First-principles data

Mg₇ZnO₈ in Pmmm, orthorhombic, P-on-O substitution (site 1 of 4), 1 in every 16 substituted
functional: r2SCAN meta-GGA
total spin moment per cell: 0.999 μB
highest spin magnetic moment among all atomic sites: 0.328 μB

CoPtNiAl₃ in P4/mmm, tetragonal
functional: r2SCAN meta-GGA
average DOS within approximately ±0.4 eV of the Fermi level: 0.416 states/eV per atom

Hf₂NbMoC₄ in R3m, rhombohedral, (112̄0) surface plane, slab thickness = 6.4 Å
functional: HSE06 hybrid DFT
remark: doubtful: it includes the strain energy of another functional's geometry
E_surf: 3.25 J m⁻²

Cd₂SeTe in Pmc2₁, orthorhombic, Sb-on-Se substitution, 1 in every 8 substituted
functional: HISS
calculated maximum gap around the Fermi energy: 0.730 eV
total spin moment per cell: 1 μB
highest spin magnetic moment among all atomic sites: 0.302 μB

RhCu5 in Cmmm, neutral Rh vacancy, 36-atom cell, Cu-rich
functional: HSE06 hybrid DFT
remark: doubtful: it includes the strain energy of another functional's geometry
defect formation enthalpy ΔH_f: 0.95 eV

CuNbO₃ in R3̄, rhombohedral
functional: HSE06 hybrid DFT
atomic volume: 11.8 Å3/atom
experiment: CuNbO3 (C2/m): volume 13.54 Å³/atom (diffraction)

delafossite SmCuO₂
functional: PBEsol+SOC
magnetic moment per atom: 1.24 μ_B/atom

Mg₂Rh in I4/mmm, tetragonal
functional: HSE06 hybrid DFT
average DOS within approximately ±0.2 eV of the Fermi level: 0.253 states/eV per atom
mean carrier speed at the Fermi energy: 9.510 10⁵ m/s